Computed values

[r2SCAN+U] Cs2TlNpBr6 [Pmmn]: site moments (Np) = 3.76 μB
[DFT (r2SCAN)] TaMn2Ni9 [P4/mmm]: site moments (Ta) = -0.06 μB, site moments (Mn) = 3.67 μB
[r2SCAN+U+rVV10] CoAu2F8 [C2/m]: site moments (Co) = 2.96 μB, site moments (Au) = -0.04 μB
[r2SCAN+U] Mn15CrO32 [C2/m]: site moments (Cr) = 1.81 μB
[r2SCAN+rVV10] K2TaBr6 [P2_1/c]: site moments (Ta) = 0.61 μB
[DFT (r2SCAN)] FeRhPt14 [Amm2]: site moments (Fe) = 3.56 μB, site moments (Rh) = 1.07 μB
[DFT (r2SCAN)] BiMg2HfO6 [R3]: site moments (Bi) = 0.11 μB
[DFT (r2SCAN)] MnNi5Al4 [P4/mmm]: site moments (Mn) = 3.76 μB
[DFT (r2SCAN)] GdNi [Cmcm]: site moments (Gd) = 7.16 μB, site moments (Ni) = -0.17 μB [measured: ordered moment 0.11 μB (orthorhombic CrB type, for Ni, 25 K, Ni L2)]
[DFT (r2SCAN)] Ba2ScIrO6 [Fm-3m]: site moments (Ir) = 0.82 μB, site moments (O) = 0.13 μB
[r2SCAN+rVV10] (NH4)2CuCl4·2H2O [P4_2/mnm]: site moments (Cu) = 0.68 μB
[r2SCAN+rVV10] K4TlPu3Se8 [R-3m]: site moments (Tl) = 0.07 μB, site moments (Pu) = 4.65 μB